r2SCAN meta-GGA predicts that Al₂TeS₂ in Cc has a shear elastic modulus of 20 GPa and a Young's modulus of 49 GPa.
r2SCAN meta-GGA predicts that Pt₅AlSb in P4/mmm has a ρ_calc of 16.30 g cm⁻³, an energy of cohesion of 5.39 eV per atom and an electronic density of states at the Fermi level N(EF) of 0.165 per eV per atom.
r2SCAN meta-GGA gives CaGa₂GeN₄ in I4̄2m a magnetization M of 0.0 μB per atom.
r2SCAN meta-GGA predicts that a La₃CoCu(101) slab in P1̄ (no spin) has a WF of 2.6 eV.
r2SCAN meta-GGA gives the (111) surface of Bi5Fe2O12 in C2/m a WF of 4.9 eV.
HSEsol predicts that TlTmTe₂ in R3̄m (remark: 4f levels left out) has a calculated minimum direct band gap of 1.94 eV and a calculated energy gap including spin-orbit interaction of 0.69 eV.
r2SCAN meta-GGA gives CuAu-I-type MnIr a ρ_calc of 15.13 g cm⁻³, an energy above the convex hull of competing phases of -132 meV per atom, an energy of cohesion of 5.63 eV per atom and an electronic density of states at the Fermi level N(EF) of 0.47 per eV per atom.
optB86b-vdW gives AsTeSe₂ in P1 a magnetization M of 0.0 μB per atom.
r2SCAN meta-GGA gives a Ca₃SiBr₂(001) slab in Immm an ionization potential (IP) of 2.4 eV.
HSE06+D3 gives SrSnS₃ in Pnma a calculated band gap of 1.6 eV.
r2SCAN meta-GGA gives LaIrO₅ in P1̄ (remark: the magnetic order is undecided) a largest site-resolved magnetic moment of 0.59 μ_B, a net magnetization of 0.00 T, a spin polarization ratio at the Fermi energy (absolute value) of 0.00 % and an energy by which FM order is favored over the best competing order of -2 meV per magnetic atom.
HSE06 hybrid DFT gives SrTiN2 in P4/nmm a calculated minimum direct band gap of 1.96 eV. Measurements on SrTiN2 (P4/nmm) find a band gap of 1.63 eV (polycrystal, optical absorption edge).
r2SCAN+DMFT at 600 K with a fixed double counting, paramagnetic predicts that NdFe4B4 in P42/n (remark: 4f levels left out; 4f moments left out) has a paramagnetic DMFT band gap of 0.0 eV, a mass renormalisation factor within DMFT of 1.48, a γ per formula unit (DMFT) of 32.6 mJ/(mol K²), a maximum instantaneous local moment along a single axis (DMFT) of 1.76 μ_B and a largest long-time local moment (z component, paramagnetic DMFT) of 0.32 μ_B.
r2SCAN meta-GGA predicts that CoAsS in Pca2₁ has a ρ_calc of 6.39 g cm⁻³ and an energy above the convex hull of competing phases of 6 meV per atom. In the lab, it shows a density of 6.33 g/cm³.
r2SCAN meta-GGA gives GaOF in Pnma a bulk modulus B0 of 130 GPa.
G0W0 with spin-orbit coupling gives BaBi₂O₆ in P3̄1m a calculated band gap of 3.2 eV. Measurements on it find an optical gap of 1.93 eV (diffuse reflectance).
DFT (PBEsol) gives Th₅Si₆ in Cmmm a magnetization M of 0.0 μB per atom.
r2SCAN meta-GGA predicts that a BaSrNBr(101̄7) slab in R3m has a surface energy σ of 0.4 J m-2.
r2SCAN meta-GGA predicts that ordered Hf₀.₅Ti₁.₅C in P3̄m1 has a ρ_calc of 6.79 g cm⁻³, an energy above the convex hull of competing phases of 67 meV per atom, an energy of cohesion of 6.63 eV per atom and an electronic density of states at the Fermi level N(EF) of 0.65 per eV per atom.
CCSD(T) on pairs of molecules (with Hartree-Fock, MP2 and D4 for the rest) predicts that H₅IO₆ in P2₁/c has a coupled-cluster CCSD(T) lattice energy E_latt of 176 kJ/mol.
r2SCAN meta-GGA predicts that Nb₂CoB₂ in Immm has an enthalpy of formation of -0.6 eV per atom.
r2SCAN meta-GGA gives Ce2Rh4Pt2B in I4/mmm a bulk modulus B0 of 194 GPa.
r2SCAN+rVV10 predicts that LiMgAs in P4/nmm has a ρ_calc of 2.92 g cm⁻³, an energy above the convex hull of competing phases of 132 meV per atom and an energy of cohesion of 2.92 eV per atom.
r2SCAN meta-GGA gives BaAg2Al3 in P6/mmm a ρ_calc of 5.57 g cm⁻³, an energy above the convex hull of competing phases of 32 meV per atom and an electronic density of states at the Fermi level N(EF) of 0.32 per eV per atom.